First-principles data

Q: What does r2SCAN+SOC give for ScZrSnN (No. 164)?
A: The cell volume per atom is 17.1 A^3/atom.

Q: What does GGA-PBEsol give for CsMgCuSe2 (No. 67) (remark: doubtful)?
A: The hole eff. mass (directional harmonic avg.) is 0.932 m_0.

Q: What does PET-OMat-S (machine-learned potential) give for AlB2-type HfB2?
A: The E_f is -1.00 eV/atom.
In the lab, it shows a formation enthalpy of -336.1 kJ/mol.

Q: What does r²SCAN give for CdZn2Se3 (No. 44) (at 1 gigapascals)?
A: The a is 4.071 Å, the lattice constant b is 12.27 Å, the c-axis length is 5.814 Å, the ρ is 5.489 g cm⁻³, the mean nearest-neighbor separation is 2.471 Å and the shortest Se nearest-neighbour distance is 2.439 Å.

Q: What does r2SCAN+rVV10 give for Cd2Pb2AsP2Sb (No. 5)?
A: The mean density of states in a window of roughly ±0.2 eV centred on E_F is 0.030 states/eV per atom.

Task: estimate the optB88-vdW result for LaTiTaO6 (P-31c).
Answer: calculated band gap 3.56 eV

Task: estimate the r²SCAN result for LiVOsGe (No. 216).
Answer: hole eff. mass (directional harmonic avg.) 0.548 m_0

Task: estimate the LDA result for MoGeO2 (No. 166) (under uniaxial strain of -2% in the [11-20] direction).
Answer: average Fermi velocity 6.155 10⁵ m/s

Task: estimate the HSE result for MoN2 (P63/mmc) (+0.8% uniaxial strain along [1-100]).
Answer: calculated band gap 1.55 eV

Task: estimate the r²SCAN result for TiAu (P4/mmm).
Answer: a 2.864 Å, c-axis length 4.054 Å, ρ 12.23 g cm⁻³ and mean nearest-neighbor separation 2.864 Å

Q: What does HSE give for NaAlAsH (No. 186) (at 12 gigapascals)?
A: The calculated band gap is 2.55 eV.

Q: What does r²SCAN give for AlB2N3 (No. 44) (at 8 gigapascals)?
A: The longest B bond length in the first coordination shell is 1.623 Å and the volumetric strain is -2.454 %.

Task: estimate the WC result for NaAu3ZrSe4 (No. 215).
Answer: G_Hill 9.83 GPa, VRH-averaged elastic modulus E 27.41 GPa, elastic tensor component C11 64.59 GPa, elastic tensor component C12 32.55 GPa, elastic tensor component C44 7.01 GPa and Poisson's ratio (Voigt–Reuss–Hill average) 0.394

Task: estimate the PET-OMat-S (machine-learned potential) result for Pt2AuCu2 (No. 12).
Answer: E_f -0.06 eV/atom

Task: estimate the N12 result for arsenopyrite-type FeAsTe.
Answer: E_f -0.42 eV/atom

Q: What does r²SCAN give for Co2NbSi2 (I4/mmm) (+2.4% biaxial strain in the (100) plane, other dimensions held)?
A: The wavenumber of the lowest-lying optical phonon at the Brillouin zone centre (negative if imaginary) is 128.3 cm-1.